Computed values

## monoclinic TlGaSe2 (space group C2/c)
AM05 results
remark: it relaxed far from the starting structure
cell volume per atom: 28.6 Å³/atom
measured: volume 28.00 Å³/atom (diffraction)

## romarchite (SnO)
revPBE+D3 results
ΔEf: -1.25 eV/atom
measured: formation enthalpy -68.4 kcal/mol (single crystal, 298 K)

## 7M-Ca2Ta2O7
DFT (r2SCAN) results
cohesive energy E_coh: 6.95 eV/atom

## orthorhombic YFeO3 (space group #62)
vdW-DF-cx results
ΔEf: -2.58 eV/atom

## oldhamite (CaS)
r²SCAN-L results
cell volume per atom: 22.7 Å³/atom
measured: volume 23.03 Å³/atom (diffraction)

## rhombohedral B4C (space group R-3m)
r²SCAN+D3 results
sound velocity, longitudinal: 14.0 km/s
speed of sound (shear): 8.70 km/s
θD: 1464 K
measured: longitudinal speed of sound 13780 m/s (rhombohedral, 300 K, near B4C), transverse speed of sound 8.78 km/s (ceramic, 298 K, hot-pressed, 97% purity, about 99% dense, unstressed, ultrasonic pulse-echo), Debye temperature 1300 K (rhombohedral)

## perovskite KZnF3 (space group #221)
DFT (PBEsol) results
G (polycrystalline average): 36.5 GPa
Young's modulus (isotropic average): 95.0 GPa
aggregate Poisson's ratio: 0.302
elastic constant C11: 136 GPa
elastic constant C12: 52.0 GPa
elastic constant C13: 52.0 GPa
measured: shear modulus 39.2 GPa (perovskite, 295 K, Hill average of measured single-crystal constants, ultrasonic pulse), Poisson's ratio 0.289 (cubic perovskite, 295 K, Hill average of measured single-crystal elastic constants, ultrasonic pulse), C11 134.5 GPa, C12 52.7 GPa

## CuAl2-type FeGe2
revPBE results
length of lattice vector a: 5.952 Å
lattice parameter c: 4.969 Å
measured: a = 5.909, c = 4.955 Å (CuAl2 type, neutron diffraction)

## MAX-phase Ti2AlN
DFT (PBEsol) results
cell volume per atom: 12.9 Å³/atom

## ZnWO4 (space group P2/c)
r²SCAN+D3 results
remark: of the electrons alone, at long wavelengths
optical refractive index: 2.22
birefringence magnitude: 0.157
measured: refractive index 2.19 (single crystal, at 633 nm)

## Pd
RPBE results
B0: 146 GPa
measured: bulk modulus 180.8 GPa (300 K)

## Ruddlesden-Popper Sr2TiO4 (space group I4/mmm)
revPBE+D3 results
static k value: 68.2
measured: static permittivity 39.41 (tetragonal Ruddlesden-Popper n=1, ceramic, Hakki-Coleman dielectric resonator)